Computed values

At the r2SCAN+rVV10 with independent particles and HSE06's gap, where absorption reaches 1 per μm level, PtRhSBr5 (space group P-1) (gap: HSE06, wavelength: 589, thickness: 500) (remark: by direct transitions alone, 0.17 eV above the indirect gap) shows a threshold energy hν for an absorption coefficient of 1 per micron of 1.97 eV. According to r2SCAN+rVV10, orthorhombic K3Ti2O4F3 (space group Fmm2) has a magnetic moment per atom of 0.0 μB per atom. At the r2SCAN, harmonic level, tetragonal Hf2RuPdSn2 (space group P-4m2) (element: Sn) shows a lowest zone-centre optical mode frequency calculated with r2SCAN (negative if imaginary) of 78 1/cm, an ω_max(Γ) (r2SCAN, no LO-TO splitting) of 181 1/cm, a lowest cell-doubling phonon frequency (r2SCAN, negative if imaginary) of 44 1/cm, a frequency of the leading phonon instability in r²SCAN (negative, 0 if no mode is unstable) of 0 1/cm, an upper limit of the r2SCAN phonon spectrum of 199 1/cm and an avg. phonon freq. (DFT, r2SCAN) of 127 1/cm. At the DFT-PBE level, orthorhombic BaYInTe3 (space group Imm2) shows an effective electron mass mn* in the direction of lowest mass of 0.38 mₑ, a largest principal value of the conduction-band effective mass tensor of 3.57 mₑ, an electron DOS mass of 1.88 mₑ, a vertical energy gap from the conduction band edge to the next band up of 0.94 eV, a minimum energy separation to the next conduction band for states near the CBM of 0.56 eV and a smallest principal effective mass of holes of 0.20 mₑ. At the DFT-r2SCAN level, Pb2WO5 (space group Cc) shows a formation energy with respect to competing phases of 16 meV/atom. At the DFT-HSE06 level, monoclinic Pb2InNbO6 (space group Cm) shows a computed E_gap of 3.7 eV. According to a calculation of effective masses (r2SCAN on HSE06's structure, without spin-orbit coupling), rhombohedral TiSnO3 (space group R-3) has an energy separation between the VBM and the opposite-spin valence band edge of 0.00 eV. According to r2SCAN, with a core hole, tetragonal LaPtSi3 (space group I4mm) (element: Pt) has an average Pt 4f7/2 binding energy (core-hole method) of 72.95 eV and a ΔEB of Pt 4f7/2 (max − min over sites) of 0.00 eV. At the DFT-r2SCAN level, rhombohedral K2Nb4O11 (space group R3c) (window: 120 400) shows an absolute Raman efficiency of the dominant line in the 120–400 cm⁻¹ window of 200.2 10⁻⁹ per cm and steradian, a differential Raman cross-section per unit volume summed over all non-LO lines between 120 and 400 cm⁻¹ of 1157.4 10⁻⁹ per cm and steradian, a peak area of the strongest Raman mode in the 120–400 cm⁻¹ region normalized to the area of the entire spectrum of 5 % and an ω_max(Γ) without LO-TO splitting of 878 1/cm. According to DFT-PBE, hexagonal LuNiP (space group P-6m2) has a magnetic moment per atom of 0.0 μB per atom. At the DFT-PBE level, Mo2AuGeC (space group P3m1) shows a magnetic moment per atom of 0.0 μB per atom. At the DFT-r2SCAN level, monoclinic ZnSiO3 pyroxene shows a cell volume per atom of 11 Å3/atom. In experiments on it, the volume is 11.05 Å³/atom (diffraction). At the DFT-r2SCAN level, monoclinic NbOBr2 (space group C2) shows an electron band mass of 0.99 mₑ. At the DFT-r2SCAN level, cubic AcB6 (space group Pm-3m) shows a r2SCAN electron-phonon resistivity at 300 K in the lowest-resistivity direction of 5.25 μΩ-cm, a resistivity anisotropy ρ_max/ρ_min (r2SCAN) of 1, a r2SCAN electron-phonon resistivity at 77 K in the Ziman approximation of 0.60 μΩ-cm, a r2SCAN phonon-limited TCR at 300 K of 0.52 % per K, a r2SCAN Drude scattering time τ at 300 K of 27.5 fs and a ħω_p (r²SCAN) of 5.82 eV. According to DFT-r2SCAN, rhombohedral ZrCl (space group R-3m) has a Q_LSP (−ε′/ε″) at 633 nm of 0.00, an optical reflectance for 633 nm light of 33 % and a visible light transmittance of a film 10 nm thick of 43 %. At the DFT-r2SCAN level, tetragonal Nb4CoBe (space group P4/mcc) shows a cell volume per atom of 15 Å3/atom.